DFT results

## ZrTa2C3 [C2/m], +2.25% biaxial strain in the (001) plane
revPBE results
calculated electronic band gap: 0.00 eV

## P [Cmce, #64], +2.4% equibiaxial strain in (010), other strain components zero
DFT-LDA results
calculated electronic band gap: 0.00 eV
measured: unstrained P (orthorhombic layered black phosphorus, Cmce): band gap 0.3 eV (electrical measurements)

## ZnGa2Te4 [I-4, #82], with the lattice vectors of CdGa2Te4
HSE06@PBE results
calculated electronic band gap: 1.44 eV
measured: unstrained ZnGa2Te4 (defect chalcopyrite, I-4): band gap 1.35 eV (298 K)

## delta-MoN [P6_3mc, #186], uniaxial strain ∥ [0001]: -3%, transverse dimensions constant
r2SCAN+D3(BJ)-ATM results
calculated electronic band gap: 0.00 eV
measured: unstrained MoN (hexagonal, ordered, P63mc): band gap 0 eV (a metal, no gap)

## SnSiO4 [P-421m]
HSEsol results
calculated electronic band gap: 3.87 eV

## Mg2ZnSTe2 [P3m1]
GGA-PBEsol results
calculated electronic band gap: 0.49 eV

## cubic TlBr [Pm-3m, #221], with the lattice vectors of TlI
PBE0 results
calculated electronic band gap: 3.46 eV
measured: unstrained TlBr (CsCl type, Pm-3m): band gap 2.68 eV

## MoCr6Co [P-6m2, #187]
GGA-PBEsol results
calculated electronic band gap: 0.00 eV

## CdF2 [P3_121, #152]
GW (G0W0 from PBE) results
calculated electronic band gap: 4.34 eV
measured: CdF2 (Fm-3m): band gap 8.0 eV (approximate value)

## ordered CdS0.25Se0.5Te0.25 [Pm, #6]
GGA-PBE results
calculated electronic band gap: 0.24 eV

## Al3PAs2 [P3m1, #156], +1.5% equibiaxial strain in (0001), other strain components zero
HSE06@PBE results
calculated electronic band gap: 2.12 eV

## ScAlN2 [P4/mmm], +2% biaxial strain in the (001) plane, other dimensions held
DFT-LDA results
calculated electronic band gap: 0.69 eV

## TaSeS, sheet
GGA-PBE results
calculated electronic band gap: 0.00 eV

## Sb2Se2Te [R-3m, #166], -1% [1-100] uniaxial strain
HSE06@PBE results
calculated electronic band gap: 0.44 eV

## ordered Hg0.5Zn0.5Se [P-4m2, #115]
HSE results
calculated electronic band gap: 0.92 eV

## ZrPdS4 [P2/m, #10], biaxial ε∥ = -1.2%, (100) plane
DFT-LDA results
remark: doubtful: the gap is so narrow that the bands may be crossed or inverted
calculated electronic band gap: 0.05 eV

## zinc-blende Si0.5Ge0.5 [F-43m, #216]
GW (G0W0 from PBE) results
calculated electronic band gap: 1.04 eV
measured: Si0.5Ge0.5 (alloy, amorphous): optical gap 1.43 eV (film, hydrogenated a-Si,Ge:H, about 50 at.% Ge, magnetron sputtered, Tauc plot)

## zinc-blende AlP [F-43m], +0.75% uniaxial strain along [001]
GW (G0W0 from PBE) results
calculated electronic band gap: 2.25 eV
measured: unstrained AlP (zincblende, F-43m): band gap 2.45 eV (298 K, indirect)

## TiWCo6 [P4/mmm, #123]
r²SCAN results
calculated electronic band gap: 0.00 eV

## rock-salt CsBr [Fm-3m, #225], -4.5% equibiaxial strain in (001), other strain components zero
PBE+D4 results
calculated electronic band gap: 4.52 eV
measured: unstrained CsBr (Pm-3m): band gap 7.3 eV

## Sn4S7Se [Cm], +2% uniaxial strain along [001]
r²SCAN results
calculated electronic band gap: 1.22 eV

## AlB4N4P [Cm, #8]
DFT-LDA results
calculated electronic band gap: 0.43 eV

## InGaAlN3 [P3m1]
GW (G0W0 from PBE) results
calculated electronic band gap: 2.07 eV

## CdZnSnO4 [Imma, #74], -3% [100] uniaxial strain
HSE06@PBE results
calculated electronic band gap: 2.08 eV

## rock-salt ScN [Fm-3m], +2.4% biaxial strain in the (001) plane
DFT-LDA results
calculated electronic band gap: 0.00 eV
measured: unstrained ScN (Fm-3m): band gap 0.9 eV

## B2 AlRu [Pm-3m]
LAK results
calculated electronic band gap: 0.00 eV
measured: band gap 0 eV (metallic, no gap)

## Li3Al [I4/mmm, #139]
revTPSS results
calculated electronic band gap: 0.00 eV

## Zr6AlSiC4 [P-6m2, #187]
AM05 results
calculated electronic band gap: 0.00 eV

## In3NAs2 [P3m1]
SCAN results
calculated electronic band gap: 0.00 eV

## FeRu [P4/nmm, #129], biaxial ε∥ = +1.5%, (001) plane
GGA-PBEsol results
calculated electronic band gap: 0.00 eV

## ordered Mg0.25Cd0.5Hg0.25Te [Cm, #8], -2.4% [001] uniaxial strain
HSE06+D3(BJ) results
calculated electronic band gap: 1.44 eV

## AlAs, -3% equibiaxial strain in (001), other strain components zero
GW (G0W0 from LDA) results
calculated electronic band gap: 1.78 eV
measured: unstrained AlAs (cubic, F-43m): band gap 2.16 eV (indirect)